Simulation summary

formula, space group, case, theory, remark, result, measured
ZrTiSe4, P2/m, -3% biaxial strain in the (001) plane, r²SCAN+D3(BJ), -, average volume per atom 23 Å3/atom, unstrained ZrTiSe4 (P2/m): volume = 23.13 Å³/atom (diffraction)
VIr4Co3, I4/mmm, -, r²SCAN, doubtful, density ρ 16.10 g/cm^3; average distance from each atom to its closest neighbor 2.579 Å; cell parameter a 3.804 Å; lattice parameter c 14.20 Å; Co-site bond length averaged over the 12 nearest neighbours 2.632 Å, -
N2O, Pnma, at 6 GPa, GAM, -, calculated E_gap 5.7 eV, -
Fe2CoPt2Ni, P4mm, -, MACE-MPA-0 (machine-learned potential), -, minimum optical phonon frequency ω_min at the Γ point (imaginary modes negative) 68.02 1/cm, -
alpha-silver gallium oxide, R3̄m, biaxially strained by +2.25% in the (0001) plane, GLLB-SC, -, "calculated direct gap Eg,dir 2.817 eV", unstrained AgGaO2 (Pna21): band gap = 2.19 eV (powder)
HfN₄V₂Zr, R3m, -, PET-OMat-S (machine-learned potential), without LO-TO splitting, maximum zone-center phonon frequency (no LO-TO splitting) 552 1/cm, -
FN₅Y₆, C2/m, biaxially strained by +1% in the (001) plane, GGA-PBEsol, -, density of states within about 0.4 eV of the Fermi energy 0.206 states/eV per atom; elastic strain energy 2.686 meV atom⁻¹; mean in-plane normal stress in the tension-positive convention 3.100 GPa, -
TaAs, I41md, -, PET-OMat-S (machine-learned potential), -, average volume per atom 18 Å3/atom, -
Ga₂SSe, P2/m, uniaxial [010] strain of -1%, PBE0, -, calculated E_gap 2.7 eV, -
Cd₂Ga₂Y, I4/mmm, -, PET-OMat-S (machine-learned potential), -, average volume per atom 22 Å3/atom, -
RbTaCl6, R-3m, -, HSE, -, formation energy from the elements -1.6 eV per atom, "RbTaCl6 (phase not stated): formation enthalpy = -1363.9 kJ/mol (single crystal, 298 K)"
Ag₄La₃O₄S₄Sb, I4mm, -, SevenNet-0 (machine-learned potential), -, average volume per atom 19 Å3/atom, -
TaCoNi2Al4, P4/mmm, -, MACE-MPA-0 (machine-learned potential), -, average volume per atom 13 Å3/atom, -
CeFeGe2, Cmcm, -, r²SCAN+rVV10, -, formation energy from the elements -0.4 eV per atom, -
Mo₃NbS₂Se₆, P3m1, -, GGA-PBEsol, -, density of states within about 0.4 eV of the Fermi energy 0.224 states/eV per atom, -
HPRb, P1, lattice fixed to that of CsPH, r²SCAN, -, calculated E_gap 2.0 eV, -
InGa7Te2Se6, P3m1, +0.8% biaxial strain in the (0001) plane, HSE06+D3, -, strain along the (0001) plane normal -0.219 %, -
GaBN2, R3m, -, r²SCAN, -, average volume per atom 9 Å3/atom, -
Zr4GaSi, I422, -, HSE, -, C33 240.9 GPa; C44 99.88 GPa; Poisson's ratio (Voigt–Reuss–Hill average) 0.223; longitudinal wave velocity of the polycrystalline aggregate 5.995 km/s; S-wave velocity of the polycrystalline material 3.582 km/s; ΘD (elastic) 436.0 K, -
Au₂CuSb₄, R3̄m, -, r²SCAN, -, formation energy from the elements 0.1 eV per atom, -
C₃TaTi₃, Cmcm, biaxially strained by -1.6% in the (010) plane, HSE, -, calculated E_gap 0.0 eV, -
Ca2Al2S5, P-3m1, on the lattice of Ca2Al2Se5, rSCAN, -, direction-averaged hole mass mh (harmonic mean) 0.875 m0, -
C₄MoW₂Zr, C2/m, -, LDA, -, calculated E_gap 0.0 eV, -
Ga₃Mg₃Ni₂Pd, P6̄, uniaxial [112̄0] strain of +2%, optPBE-vdW, -, average volume per atom 16 Å3/atom, -